crystal, space group, functional, volume [Å³ per atom], observed
GeTe, F-43m, rVV10, 38.8, GeTe (Fm-3m): volume = 26.81 Å³/atom (diffraction)